Calculated properties

[hybrid DFT (HSE06)] 2H-GeSi, temperature: 300: lattice part of the thermal conductivity parallel to c at 300 K (Boltzmann transport theory, HSE06 hybrid DFT) = 101.52 W/(m K), increase in lattice thermal conductivity on isotopic purification at 300 K (HSE06) = 40.4 %
[hybrid DFT (HSE06)] monoclinic Cu₂MgGeO₄ (P2/m, #10), temperature: 300: lattice part of the thermal conductivity parallel to c at 300 K (Boltzmann transport theory, HSE06 hybrid DFT) = 39.13 W/(m K)
[hybrid DFT (HSE06)] cubic Ti-Pd-Pb compound TiPdPb (F4̄3m, #216), temperature: 300: lattice part of the thermal conductivity parallel to c at 300 K (Boltzmann transport theory, HSE06 hybrid DFT) = 10.05 W/(m K)
[hybrid DFT (HSE06)] monoclinic SiB₂O₅ (P2₁, #4), temperature: 300: lattice part of the thermal conductivity parallel to c at 300 K (Boltzmann transport theory, HSE06 hybrid DFT) = 28.88 W/(m K)
[hybrid DFT (HSE06)] monoclinic PdB₅P₇O₂₆ (P2, #3), temperature: 300: lattice part of the thermal conductivity parallel to c at 300 K (Boltzmann transport theory, HSE06 hybrid DFT) = 15.16 W/(m K)
[hybrid DFT (HSE06)] tetragonal potassium zinc tin telluride K₂ZnSnTe₄ (I4̄2m, #121), temperature: 300: lattice part of the thermal conductivity parallel to c at 300 K (Boltzmann transport theory, HSE06 hybrid DFT) = 1.95 W/(m K)
[hybrid DFT (HSE06)] HgAl2SiAs4 (I-42m), temperature: 300, grain: 50: lattice part of the thermal conductivity parallel to c at 300 K (Boltzmann transport theory, HSE06 hybrid DFT) = 8.06 W/(m K), ratio of polycrystalline to single-crystal lattice thermal conductivity for 50 nm grains at 300 K in HSE06 = 37 %
[hybrid DFT (HSE06)] InGa4N5 (I-4m2), temperature: 300: lattice part of the thermal conductivity parallel to c at 300 K (Boltzmann transport theory, HSE06 hybrid DFT) = 59.13 W/(m K); vs expt.: InGa4N5 (alloy, P63mc): thermal conductivity = 4.7 W/(m K) (film, doped, 125 nm, along c, 295 K, time-domain thermoreflectance)
[hybrid DFT (HSE06)] monoclinic IrSiS (P2₁/c, #14), temperature: 300: lattice part of the thermal conductivity parallel to c at 300 K (Boltzmann transport theory, HSE06 hybrid DFT) = 37.52 W/(m K)
[hybrid DFT (HSE06)] orthorhombic platinum tin oxide PtSnO₄ (Cmmm, #65), temperature: 300: lattice part of the thermal conductivity parallel to c at 300 K (Boltzmann transport theory, HSE06 hybrid DFT) = 91.62 W/(m K)
[hybrid DFT (HSE06)] tetragonal Ag₂BeSiO₄ (I4̄, #82), temperature: 300: lattice part of the thermal conductivity parallel to c at 300 K (Boltzmann transport theory, HSE06 hybrid DFT) = 2.90 W/(m K)
[hybrid DFT (HSE06)] monoclinic HfB₂O₅ (P2₁, #4), temperature: 300: lattice part of the thermal conductivity parallel to c at 300 K (Boltzmann transport theory, HSE06 hybrid DFT) = 10.96 W/(m K)